Computed values

DFT-PBEsol run on In6WO12 in R-3, +1.5% biaxial strain in the (0001) plane finished: volume = 12 A^3/atom [experimental value: unstrained In6WO12 (R-3): volume = 12.19 Å³/atom (diffraction)]
DFT-PBE run on Sc3InAlN5 in Cm, monoclinic, (100) in-plane biaxial strain of +1.2% finished: volume = 11 A^3/atom
DFT-PBEsol run on ordered Ta0.25Nb0.75S2 in P2/m, monoclinic finished: volume = 19 A^3/atom
DFT-PBE run on CsNaHI in P4mm, tetragonal finished: volume = 38 A^3/atom
DFT-PBEsol run on In3GaAl2Sb6 in P-4m2, tetragonal, (001) in-plane biaxial strain of -2% finished: volume = 31 A^3/atom
DFT (LDA) run on Ca3Au8 in Im-3m, cubic, at a pressure of 6 GPa finished: volume = 20 A^3/atom
DFT-r2SCAN run on cubic perovskite CsSnBr3 finished: volume = 40 A^3/atom
DFT-PBE run on GeC7 in P-43m, cubic, (001) in-plane biaxial strain of +0.5% finished: volume = 7 A^3/atom